Computed values

Task: estimate the r2SCAN+D3(BJ) result for Ti<sub>3</sub>Sn<sub>2</sub>S<sub>5</sub>Se<sub>5</sub> in P3m1 (at 2 GPa).
Answer: a-axis lattice constant 3.563 Å, unit cell dimension c 28.77 Å, calculated density 4.914 g/cm3, mean NN distance 2.522 Å, shortest Sn–neighbor distance in the first coordination shell 2.540 Å and d<sub>max</sub> from Sn to its first coordination shell 2.636 Å

Q: What does r2SCAN give for sulvanite-type Cu<sub>3</sub>NbTe<sub>4</sub>?
A: The a-axis lattice constant is 5.962 Å, the calculated density is 6.220 g/cm3 and the mean NN distance is 2.611 Å.
As measured, it has a = 5.923 Å (powder).

Task: estimate the r2SCAN result for In4P2AsSb in P3m1 (-1% biaxial strain in the (0001) plane).
Answer: a-axis lattice constant 4.272 Å, unit cell dimension c 14.31 Å, calculated density 5.272 g/cm3, mean NN distance 2.609 Å, shortest Sb–neighbor distance in the first coordination shell 2.734 Å and d<sub>max</sub> from Sb to its first coordination shell 2.829 Å

Task: estimate the r2SCAN result for Ga<sub>4</sub>BP<sub>4</sub>Sb in R3m (at 6 GPa).
Answer: a-axis lattice constant 3.740 Å, unit cell dimension c 46.65 Å, calculated density 4.718 g/cm3, mean NN distance 2.274 Å, shortest Ga–neighbor distance in the first coordination shell 2.273 Å and d<sub>max</sub> from Ga to its first coordination shell 2.468 Å

Q: What does r2SCAN give for TiNbAu in P4/nmm (at 8 GPa)?
A: The a-axis lattice constant is 3.282 Å, the unit cell dimension c is 9.170 Å, the calculated density is 11.36 g/cm3, the mean NN distance is 2.726 Å, the shortest Nb–neighbor distance in the first coordination shell is 2.763 Å and the d<sub>max</sub> from Nb to its first coordination shell is 3.282 Å.

Q: What does r2SCAN give for CrSnO<sub>2</sub> in P6<sub>3</sub>/mmc (+0.75% biaxial strain in the (11-20) plane)?
A: The a-axis lattice constant is 3.071 Å, the unit cell dimension c is 13.19 Å, the calculated density is 6.292 g/cm3, the mean NN distance is 2.093 Å, the shortest Cr–neighbor distance in the first coordination shell is 2.020 Å and the d<sub>max</sub> from Cr to its first coordination shell is 2.030 Å.

Q: What does r2SCAN give for SrCu2O2 in I41/amd (-1.6% uniaxial strain along [110])?
A: The a-axis lattice constant is 5.433 Å, the unit cell dimension c is 9.828 Å, the calculated density is 5.650 g/cm3, the mean NN distance is 1.958 Å, the shortest O–neighbor distance in the first coordination shell is 1.833 Å and the d<sub>max</sub> from O to its first coordination shell is 1.833 Å.
Measurements on unstrained SrCu2O2 (I41/amd) find a = 5.469, c = 9.826 Å (powder) and a density of 5.54 g/cm³ (single crystal, X-ray density, X-ray diffraction).

Q: What does r2SCAN give for K<sub>2</sub>CdSnS<sub>4</sub> in C2 (+1.6% uniaxial strain along [010])?
A: The a-axis lattice constant is 9.525 Å, the unit-cell edge length b is 9.050 Å, the unit cell dimension c is 7.148 Å, the calculated density is 3.151 g/cm3, the mean NN distance is 2.611 Å and the shortest K–neighbor distance in the first coordination shell is 3.042 Å.
Measurements on unstrained K2CdSnS4 (monoclinic) find a density of 3.209 g/cm³ (calculated from lattice parameters, X-ray).

Task: estimate the r2SCAN result for NiCo<sub>4</sub> in I4/m.
Answer: a-axis lattice constant 5.497 Å, unit cell dimension c 3.539 Å, calculated density 9.143 g/cm3, mean NN distance 2.453 Å and mean interatomic distance between nickel and its 12 nearest neighbouring atoms 2.472 Å

Task: estimate the r2SCAN result for In<sub>2</sub>GaAs<sub>2</sub>Sb in P3m1 (-0.8% uniaxial strain along [0001]).
Answer: a-axis lattice constant 4.332 Å, unit cell dimension c 10.57 Å, calculated density 5.521 g/cm3, mean NN distance 2.586 Å, shortest Ga–neighbor distance in the first coordination shell 2.451 Å and d<sub>max</sub> from Ga to its first coordination shell 2.593 Å

Q: What does r2SCAN+rVV10 give for B<sub>4</sub>P<sub>3</sub>N in Imm2?
A: The a-axis lattice constant is 6.090 Å, the unit-cell edge length b is 7.365 Å, the unit cell dimension c is 5.235 Å, the calculated density is 2.124 g/cm3, the mean NN distance is 1.638 Å and the shortest B–neighbor distance in the first coordination shell is 1.463 Å.

Q: What does r2SCAN give for CrAu<sub>3</sub> in Pm-3m?
A: The a-axis lattice constant is 4.089 Å, the calculated density is 15.61 g/cm3, the mean NN distance is 2.891 Å and the mean interatomic distance between gold and its 12 nearest neighbouring atoms is 2.891 Å.

Task: estimate the r2SCAN result for CaCoRuGe<sub>2</sub> in I-4m2.
Answer: a-axis lattice constant 4.091 Å, unit cell dimension c 10.21 Å, calculated density 6.716 g/cm3 and mean NN distance 2.538 Å

Q: What does r2SCAN give for HfZr2TiN4 in Cmmm (remark: doubtful: the k-mesh, or the interpolation on it, may be too coarse)?
A: The a-axis lattice constant is 6.347 Å, the unit-cell edge length b is 8.999 Å and the unit cell dimension c is 3.191 Å.

Task: estimate the r2SCAN result for ordered W<sub>0.5</sub>Mo<sub>0.5</sub>Pt<sub>2</sub> in P4/mmm.
Answer: a-axis lattice constant 2.759 Å, unit cell dimension c 12.03 Å, calculated density 19.22 g/cm3, mean NN distance 2.736 Å, shortest W–neighbor distance in the first coordination shell 2.736 Å and d<sub>max</sub> from W to its first coordination shell 2.759 Å

Task: estimate the HSE06 result for SrZrN<sub>2</sub> in R-3m (+2.4% biaxial strain in the (0001) plane).
Answer: a-axis lattice constant 3.444 Å, unit cell dimension c 17.55 Å, calculated density 5.717 g/cm3, mean NN distance 2.391 Å, shortest Sr–neighbor distance in the first coordination shell 2.659 Å and d<sub>max</sub> from Sr to its first coordination shell 2.659 Å
Experimentally, unstrained SrZrN2 (R-3m) has a = 3.373, c = 17.676 Å (powder X-ray diffraction).

Q: What does r2SCAN give for Ba<sub>6</sub>ZrSe<sub>5</sub>S<sub>3</sub> in Fmm2?
A: The a-axis lattice constant is 12.81 Å, the unit-cell edge length b is 12.95 Å, the unit cell dimension c is 12.90 Å, the calculated density is 4.366 g/cm3 and the mean NN distance is 2.970 Å.

Q: What does r2SCAN+D3(BJ) give for Sb2Te3 in Cm?
A: The a-axis lattice constant is 7.356 Å, the unit-cell edge length b is 4.260 Å, the unit cell dimension c is 10.85 Å, the calculated density is 6.279 g/cm3, the mean NN distance is 3.023 Å and the mean interatomic distance between antimony and its 6 nearest neighbouring atoms is 3.091 Å.
When Sb2Te3 (rhombohedral, R-3m) is measured, the density is 6.5 g/cm³.

Q: What does r2SCAN give for TaVGa2 in Amm2 (+1.6% biaxial strain in the (001) plane)?
A: The a-axis lattice constant is 3.785 Å, the unit-cell edge length b is 3.372 Å, the unit cell dimension c is 9.768 Å, the calculated density is 9.891 g/cm3, the mean NN distance is 2.496 Å and the shortest V–neighbor distance in the first coordination shell is 2.565 Å.

Task: estimate the r2SCAN result for Ta4NiCo in I422.
Answer: a-axis lattice constant 6.134 Å, unit cell dimension c 4.902 Å, calculated density 15.15 g/cm3, mean NN distance 2.557 Å, shortest Co–neighbor distance in the first coordination shell 2.451 Å and d<sub>max</sub> from Co to its first coordination shell 2.610 Å

Q: What does HSE06+D3 give for HgSbO2I in P21/m?
A: The a-axis lattice constant is 7.492 Å, the unit-cell edge length b is 4.148 Å, the unit cell dimension c is 7.719 Å, the calculated density is 6.663 g/cm3, the mean NN distance is 2.146 Å and the lattice parameter β (conventional cell) is 89.98 degrees.

Task: estimate the r2SCAN+D3(BJ) result for AgNCO in P2<sub>1</sub>/m (-1% biaxial strain in the (001) plane).
Answer: a-axis lattice constant 3.263 Å, unit-cell edge length b 6.090 Å, unit cell dimension c 5.659 Å, calculated density 4.435 g/cm3, mean NN distance 1.421 Å and shortest N–neighbor distance in the first coordination shell 1.198 Å
In experiments on AgNCO (P21/m), a = 5.474, b = 6.378, c = 3.417 Å (neutron powder diffraction, on the paper's own axes). In experiments on unstrained AgNCO (P21/m), the density is 4 g/cm³ (cyanate).

Task: estimate the r2SCAN result for Ag3TaSSe3 in R3m (-2.25% biaxial strain in the (0001) plane).
Answer: a-axis lattice constant 8.445 Å, unit cell dimension c 11.27 Å, calculated density 5.535 g/cm3, mean NN distance 2.449 Å, shortest Ta–neighbor distance in the first coordination shell 2.312 Å and d<sub>max</sub> from Ta to its first coordination shell 2.474 Å

Task: estimate the r2SCAN result for ordered CaAs<sub>0.25</sub>P<sub>2.75</sub> in P1 (-2% biaxial strain in the (100) plane).
Answer: a-axis lattice constant 5.889 Å, unit-cell edge length b 7.654 Å, unit cell dimension c 8.179 Å, calculated density 2.741 g/cm3, mean NN distance 2.384 Å and shortest Ca–neighbor distance in the first coordination shell 2.928 Å